Q: What does vdW-DF-C09 give for Zr substituting for Ti (site 2 of 2) in LiTi3S6 [P-3m1] (1 in 9) (remark: doubtful)?
A: The density of states within about 0.4 eV of the Fermi level is 0.343 states/eV per atom.

Q: What does rev-vdW-DF2 give for ordered W$_{0.25}$Mo$_{0.75}$TeS$_{0.25}$Se$_{0.75}$ [Pm]?
A: The hole mass (harmonic mean over directions) is 1.534 m_e and the energy of mixing from WMo3S5Se3 and WMo3Te5Se3 in the Pm structure is 8.577 meV/atom.

Q: What does MACE-MPA-0 (machine-learned potential) give for ordered Mg$_{0.6}$Zn$_{0.4}$O [Immm]?
A: The formation energy is -2.3 eV per atom.

Q: What does rSCAN give for P replacing Te (P$_\text{Te}$) in a sheet of platinum ditelluride (PtTe$_2$) (12.5% P-doped) (remark: doubtful)?
A: The work function is 4.8 eV.

Task: estimate the HSE06@PBE result for a sheet of Sn2SeTe [P21/m] (2 layers).
Answer: ionization energy 4.5 eV

Task: estimate the rev-vdW-DF2 result for the (100) surface plane of ordered Hf$_{0.5}$Zr$_{0.5}$O$_2$ [Pmmn] (7.2 Å slab).
Answer: electron affinity 2.7 eV

Q: What does revPBE+D3(BJ) give for ordered Mg$_{0.5}$Cd$_{0.5}$In$_2$O$_4$ [F-43m]?
A: The elastic constant C44 is 57.82 GPa.

Q: What does GGA-PBEsol give for tetragonal yttrium oxychloride [P4/nmm]?
A: The volume is 16 Å³ per atom.
In the lab, it shows a volume of 16.75 Å³/atom (diffraction).

Q: What does DFT-LDA give for the (10-10) surface of hcp Sc [P63/mmc] (14.4 Å film)?
A: The computed band gap is 0.0 eV.
Experimentally, bulk Sc (P63/mmc) has a band gap of 0 eV (a metal, no gap).

Q: What does GGA-PBE give for I replacing S (I$_\text{S}$) (site 3 of 4) in a sheet of Mo$_3$S$_4$Se$_2$ (1 out of 12)?
A: The net spin moment of the cell is 1 μB and the largest spin moment on one atom is 0.404 μB.

Task: estimate the PET-OMat-S (machine-learned potential) result for Hf3Zr2N5 [C2/m].
Answer: formation energy -1.8 eV per atom

Q: What does GGA-PBE give for the (100) surface of Sc3GaN4 [I4/mmm] (11.2 Å film)?
A: The electron affinity is 3.0 eV.

Q: What does MACE-MPA-0 (machine-learned potential) give for yttrium scandium nitride (YSc$_4$N$_5$) [C2/m]?
A: The volume is 12 Å³ per atom.

Task: estimate the r2SCAN+rVV10 result for the (010) surface plane of ordered AlP$_{0.5}$As$_{0.25}$Sb$_{0.25}$ [Cm] (8.1 Å slab).
Answer: electron affinity 4.2 eV

Q: What does optB88-vdW give for ordered Al$_{1.5}$In$_{0.5}$SbBi [Fmm2] (remark: doubtful: the cell and its end members may not have kept one structure)?
A: The energy of mixing from In2SbBi and Al2SbBi in the P4mm structure is 24.97 meV/atom.

Task: estimate the DFT-LDA result for the (100) surface plane of Sn$_2$CGe [Pmn2$_1$] (3.9 Å slab) (remark: doubtful: it includes the strain energy of another functional's geometry).
Answer: surface energy 0.8 J/m²

Task: estimate the SevenNet-0 (machine-learned potential) result for a neutral Sc-site vacancy (V$_\text{Sc}$) (site 3 of 4) in scandium indium nitride (Sc$_4$In$_3$N$_7$) [Cm] (pure-element reservoirs, 42-atom supercell).
Answer: formation energy 6.1 eV

Task: estimate the SevenNet-0 (machine-learned potential) result for the (001) surface plane of rutile magnesium fluoride (9.3 Å slab).
Answer: surface energy 1.0 J/m²

Task: estimate the MACE-MPA-0 (machine-learned potential) result for the (010) surface plane of Be$_3$ZnSTeSe$_2$ [Cm] (11.4 Å slab).
Answer: surface energy 0.5 J/m²

Task: estimate the DFT-LDA result for magnesium cadmium zinc selenide (Mg$_2$CdZn$_3$Se$_6$) [P31m].
Answer: mean electronic relative permittivity 6.508

Task: estimate the HSE06@PBE result for the (010) surface of GeSi3 [Pmc21] (13.4 Å film, hydrogen-capped).
Answer: computed band gap 1.3 eV

Q: What does r²SCAN give for C substituting for N in TaMoN2 [P-3m1] (25% C)?
A: The density of states within about 0.4 eV of the Fermi level is 0.311 states/eV per atom.

Q: What does PBE+D3(BJ) give for a sheet of InSb3Te6 [Cm] (2 layers) (remark: doubtful)?
A: The electron affinity is 4.5 eV.

Task: estimate the GGA-PBEsol result for ZnSnO3 [C2/m].
Answer: electron effective mass 0.22 electron masses